First-principles data

We ran PBE on Rb2Mn8Se9 in C2/m and found that its E_f is -0.65 eV/atom. When NiMn3S6 in C2/m is calculated with r2SCAN, the calculated density is 4.02 g/cm³, the energy relative to competing phases is 46 meV per atom, the energy of cohesion is 3.97 eV/atom and the density of states at the Fermi level is 0.23 per eV per atom. We ran r2SCAN on MnAg7O2 in C2/m, monoclinic and found that its largest local moment is 3.08 μB, its magnetic polarization J is 0.00 T, its modulus of the electron spin polarization P(E_F) is 0.0 % and its energy advantage of parallel spin alignment over the best alternative arrangement is -36 meV per magnetic atom. We ran r2SCAN on Lu2ReRu3Al2 in Pn-3m, cubic and found that its total magnetic moment per atom is 0.08 μB/atom. We ran r2SCAN on Na2SnSiO5 in P4/nmm, tetragonal and found that its average volume per atom is 12.3 A^3/atom. When MgAl2S4 in R-3m is calculated with PBE, the calculated density is 2.17 g/cm³, the energy relative to competing phases is 29 meV per atom and the energy of cohesion is 4.12 eV/atom. In experiments on LiAg2Sn (Fm-3m), the volume is 17.90 Å³/atom (293 K, diffraction). We ran r2SCAN on Heusler LiAg2Sn and found that its average volume per atom is 18.1 A^3/atom. We ran r²SCAN+U on Rb2AgCeF6 in P21/c, monoclinic (remark: the magnetic order is undecided) and found that its total magnetic moment per atom is 0.10 μB/atom.